First-principles data

tetragonal NiBiO<sub>4</sub> (space group I4<sub>1</sub>md, no. 109) by HSE06 hybrid DFT -> average volume per atom 11.6 A^3/atom
tetragonal NiNa<sub>2</sub>H<sub>5</sub> (space group P4/nmm, no. 129) by r2SCAN meta-GGA -> average volume per atom 10.8 A^3/atom
triclinic MnBiCa<sub>2</sub>O<sub>6</sub> (space group P-1, no. 2) by HSE06 hybrid DFT -> average volume per atom 12.3 A^3/atom
Sr(SH)I (space group P63mc) by r²SCAN+rVV10 -> average volume per atom 29.3 A^3/atom
tetragonal TiNdGe (space group P4/nmm, no. 129) by DFT (PBEsol) -> average volume per atom 21.6 A^3/atom [observed: volume 22.06 Å³/atom (diffraction)]
tetragonal PtCo<sub>4</sub> (space group I4/m, no. 87) by r2SCAN meta-GGA -> average volume per atom 11.9 A^3/atom
rhombohedral Y<sub>4</sub>GeS<sub>3</sub> (space group R-3m, no. 166) by DFT (PBEsol) -> average volume per atom 21.4 A^3/atom
rhombohedral Be<sub>17</sub>Ta<sub>2</sub> (space group R-3m, no. 166) by r2SCAN meta-GGA -> average volume per atom 8.8 A^3/atom
B20 MnSi (space group P2<sub>1</sub>3, no. 198) by r2SCAN meta-GGA -> average volume per atom 11.8 A^3/atom [observed: volume 11.82 Å³/atom (diffraction)]
Ti3Pt (space group Pm-3n) by r2SCAN meta-GGA -> average volume per atom 15.9 A^3/atom [observed: volume 15.91 Å³/atom (diffraction)]
rhombohedral Ce<sub>3</sub>As<sub>2</sub>N<sub>2</sub> (space group R-3m, no. 166) by r2SCAN meta-GGA -> average volume per atom 20.9 A^3/atom
high-temperature clinoenstatite (MgSiO3) (space group C2/c) by r²SCAN+rVV10 -> average volume per atom 10.7 A^3/atom [observed: MgSiO3 (Pbca): volume 10.42 Å³/atom (diffraction)]
monoclinic AlTb<sub>4</sub>Te<sub>3</sub> (space group P2/c, no. 13) by r²SCAN+rVV10 -> average volume per atom 29.0 A^3/atom
tetragonal PdRh<sub>8</sub> (space group I4/mmm, no. 139) by r2SCAN meta-GGA -> average volume per atom 13.8 A^3/atom
orthorhombic NiFe<sub>2</sub>B (space group Pnma, no. 62) by r2SCAN meta-GGA -> average volume per atom 9.8 A^3/atom
FeB-type YCu (space group Pnma) by r2SCAN meta-GGA -> average volume per atom 21.5 A^3/atom
tetragonal Ru<sub>3</sub>MnSi<sub>8</sub> (space group P4/mmm, no. 123) by r2SCAN meta-GGA -> average volume per atom 13.9 A^3/atom
orthorhombic Ag<sub>3</sub>Sb (space group Pmmn, no. 59) by r2SCAN meta-GGA -> average volume per atom 19.5 A^3/atom [observed: volume 19.03 Å³/atom (diffraction)]
tetragonal Ni<sub>2</sub>ScSi<sub>2</sub> (space group I4/mmm, no. 139) by r2SCAN meta-GGA -> average volume per atom 13.7 A^3/atom
triclinic BiEuSrBaO<sub>6</sub> (space group P-1, no. 2) by r2SCAN meta-GGA -> average volume per atom 15.8 A^3/atom
CeMgGa (space group P-62m) by r2SCAN meta-GGA -> average volume per atom 24.8 A^3/atom [observed: volume 24.79 Å³/atom (diffraction)]
cubic FeCu<sub>5</sub>O<sub>8</sub> (space group F-43m, no. 216) by HSEsol -> average volume per atom 9.7 A^3/atom
inverse perovskite InTi<sub>3</sub>N by r2SCAN meta-GGA -> average volume per atom 14.8 A^3/atom
orthorhombic NaLa(CO3)2 (space group Pmc21) by r²SCAN+rVV10 -> average volume per atom 11.8 A^3/atom
rhombohedral SnPtSi (space group R-3m, no. 166) by DFT (PBEsol) -> average volume per atom 19.6 A^3/atom
monoclinic NiMg<sub>3</sub>La (space group P2<sub>1</sub>/m, no. 11) by r2SCAN meta-GGA -> average volume per atom 22.7 A^3/atom
orthorhombic ScNdO<sub>3</sub> (space group Pnma, no. 62) by r2SCAN meta-GGA -> average volume per atom 13.0 A^3/atom [observed: volume 12.91 Å³/atom (diffraction)]
tetragonal AlZn<sub>7</sub>Ca<sub>2</sub> (space group P-4m2, no. 115) by r2SCAN meta-GGA -> average volume per atom 18.6 A^3/atom
tetragonal Ni<sub>2</sub>YSi<sub>2</sub> (space group I4/mmm, no. 139) by r2SCAN meta-GGA -> average volume per atom 14.8 A^3/atom [observed: volume 14.97 Å³/atom (diffraction)]
Cs2Ni3F8 (space group C2/m) by r²SCAN+U -> average volume per atom 17.1 A^3/atom
tetragonal PdRhAs (space group P4/nmm, no. 129) by r2SCAN meta-GGA -> average volume per atom 15.5 A^3/atom
orthorhombic Ca<sub>2</sub>Sb<sub>2</sub>O<sub>7</sub> (space group Imma, no. 74) by r2SCAN meta-GGA -> average volume per atom 12.7 A^3/atom [observed: Ca2Sb2O7 (Fd-3m): volume 12.27 Å³/atom (diffraction)]